ScHf₃Ni₁₂ (#229) / r2SCAN / bulk modulus: 189 GPa
Y₄Ta₁₂O₃₅S (#8) / r²SCANh / calculated band gap with spin-orbit coupling: 3.48 eV / density: 7.96 g/cm³ / energy above competing phases: 42 meV/atom
Li2CaO2 (P-3m1) / r2SCAN / formation energy: -2.45 eV per atom
(11-1)-oriented TaWB₂ surface (#11) / r2SCAN / surface energy: 2.95 J/m²
AgCu₂VTe₄ (#111) / HSE06 / calculated least direct gap: 1.31 eV
CsBeAlTe₂Se (#20) / r²SCAN+rVV10 / mean surface energy of the equilibrium shape: 0.23 J/m² / share of the equilibrium shape on its main form of face: 59 % / flatness of the equilibrium shape: 1.18 / elongation of the equilibrium shape: 2.11 / sphericity of the equilibrium shape: 0.82 / formation energy of a 5 nm particle: -0.810 eV per atom
CsThAgPo₃ (#65) / r²SCAN+rVV10 / energy of the cheapest swap of two unlike atoms: 1.97 eV
(131)-oriented Pd₅Ge₃ surface (#15) / r2SCAN / work function: 4.81 eV
Ba₄HfO₆ (#167) / r2SCAN / bulk modulus: 84 GPa
K₃BP₂ (#127) / r2SCAN / bulk modulus: 19 GPa
SrPt₅P₃ (#63) / r2SCAN / formation energy: -0.69 eV per atom
NbCoAl (#62) / r2SCAN / mean energy of a set of vacancies: 2.52 eV
lead(II) bromide (#164) / r²SCAN+rVV10 / magnetic moment: 0.00 μB per atom
Be₃WN₄ (#121) / r2SCAN / bulk modulus: 191 GPa
LuCu4Ag (F-43m) / LDA / bulk modulus: 149 GPa
Na₂CaOsN₄ (#121) / r2SCAN / density: 4.20 g/cm³ / cohesive energy: 4.31 eV/atom
Sc2Cu2Ag (I4/mmm), (112) surface / r2SCAN / surface energy: 1.44 J/m²
CdBiSb (#1) / r²SCAN+rVV10 / calculated band gap: 0.00 eV
ferric arsenate (#2) / r²SCAN+U / formation energy: -1.54 eV per atom; vs lab value: FeAsO4 (P21/c): formation enthalpy -899 kJ/mol (298.15 K, calorimetry)
HoCd₂NbO₆ (#4) / r2SCAN / binding energy of a hydrogen-like donor: 17.9 meV / orbital radius of a hydrogen-like donor: 16.3 Å / static permittivity that screens a point charge: 24.7
Fe₁₀Pt₁₇Al₃ (#5) / r2SCAN / bulk modulus: 217 GPa
Li₂SiTe₃ (#36) / HSE06 / formation energy: -0.63 eV per atom
Sr3ONF (Imm2) / r2SCAN / magnetic moment: 0.00 μB per atom
PrRuSi (#129) / PBEsol / volume: 20.3 Å³ per atom; vs lab value: volume 20.15 Å³/atom (diffraction)
orthorhombic magnesium silicon nitride / r2SCAN / density: 3.16 g/cm³ / energy above competing phases: -216 meV/atom / cohesive energy: 5.36 eV/atom; vs lab value: density 3.12 g/cm³ (X-ray density, X-ray powder diffraction)
Zr2GeSiSe2 (P-4m2), temperature: 1200 / PET-MAD corrected by r²SCAN / difference between the largest and the smallest expansion along the cell's axes, from 300 K to 1200 K, in dynamics under a potential corrected by DFT: 3.9 10⁻⁶/K
PbCrO4 (I41/a) / r²SCAN+U / magnetic moment: 0.00 μB per atom
Al₅Mo₇N₁₄ (#20) / r2SCAN / density: 6.68 g/cm³ / energy above competing phases: 48 meV/atom / cohesive energy: 5.73 eV/atom / states at Fermi level: 0.14 per eV per atom
TiNiRh₂ (#194) / r2SCAN / formation energy: -0.58 eV per atom
SrH₂Te₂O₈ (#15) / r2SCAN / formation energy: -1.39 eV per atom
Zr₃Ta₈C₇ (#12) / r2SCAN / density: 12.14 g/cm³ / energy above competing phases: 121 meV/atom / cohesive energy: 8.13 eV/atom / states at Fermi level: 0.36 per eV per atom
Sr5MgAl2(BO3)6 (R-3) / DD-r²SCANH with spin-orbit coupling / calculated band gap: 8.38 eV